DFT results

When ScP (Fm-3m) is measured, the volume is 18.74 Å³/atom (diffraction). Within r²SCAN, rock-salt scandium phosphide [Fm-3m, cubic] is found to have a volume of 18.9 A^3/atom.
InSiS3 [P-31m] (-0.5% biaxial strain in the (0001) plane) was studied in vdW-DF3-opt2, where its calculated E_g^dir equals 1.824 eV.
Within SOGGA11, Ga2AlNAs2 [Cm, monoclinic] is found to have a density of states within about 0.4 eV of the Fermi energy of 0.057 states/eV per atom.
Within PBEsol+SOC, MnFe2Pt3 [P4/mmm, tetragonal] (remark: not the ground state) is found to have a net magnetization of 1.80 μB per atom.
Within PBEsol, NiAs-type magnesium selenide [P63/mmc, hexagonal] (-1.5% isotropic strain within the (0001) plane) is found to have an energy relative to the unstrained structure of 4.473 meV per atom and a half-trace of the in-plane stress tensor (compression negative) of -2.353 GPa.
Measurements on Si3N4 (P63/m) find a volume of 10.42 Å³/atom (diffraction). Within MS1, gamma-Si3N4 [Fd-3m] is found to have a volume of 8.3 A^3/atom.
CaAuAg [Imm2] was studied in HSE06, where its volume equals 23.3 A^3/atom.
Zr2Ta3Nb3O12 [P1, triclinic] was studied in SevenNet-0 (machine-learned potential), where its v_t (polycrystal) equals 2.498 km/s and its Debye temperature Θ_D from the average sound velocity equals 343.3 K.
HfAu4Al3 [P4/mmm, tetragonal] was studied in MS-B86bl, where its volume equals 16.8 A^3/atom.
Within HSE06, BaSrNb2O6 [Fm-3m, cubic] (remark: without LO-TO splitting) is found to have a highest Γ-point phonon frequency of 726 cm⁻¹.
Within GFN1-xTB (tight binding), c-boron phosphide (-2.4% strain along [001], no Poisson relaxation) is found to have an energy relative to the unstrained structure of 6.676 meV per atom and a uniaxial stress (+ tensile, − compressive) of -7.555 GPa.
Within MACE-MPA-0 (machine-learned potential), ordered MgSe0.6Te0.4 [R3m, rhombohedral] is found to have a K_0 of 44 GPa.
Experimentally, In0.5Ga0.5Sb (alloy, F-43m) has an electron mass of 0.029 m_e (polycrystal, 3.1e+17 carriers per cm³, 300 K, n-type). chalcopyrite In0.5Ga0.5Sb was studied in HSE06, where its electron band mass equals 0.02 m0.
PtCu [P63/mmc, hexagonal] was studied in SOGGA, where its volume equals 13.3 A^3/atom.
B7P2As3Sb2 [R3m, rhombohedral] ((11-20) in-plane biaxial strain of +3.6%, no out-of-plane cell relaxation) was studied in r²SCAN, where its average nearest-neighbor distance ⟨d_NN⟩ equals 2.094 Å, its shortest bond length from Sb to its first coordination sphere equals 2.196 Å and its longest Sb bond length in the first coordination shell equals 2.382 Å.
Within PBEsol+U, KLaSn2O6 [Imm2, orthorhombic] is found to have a directional harmonic mean hole mass ⟨1/m_h*⟩⁻¹ of 1.652 m0.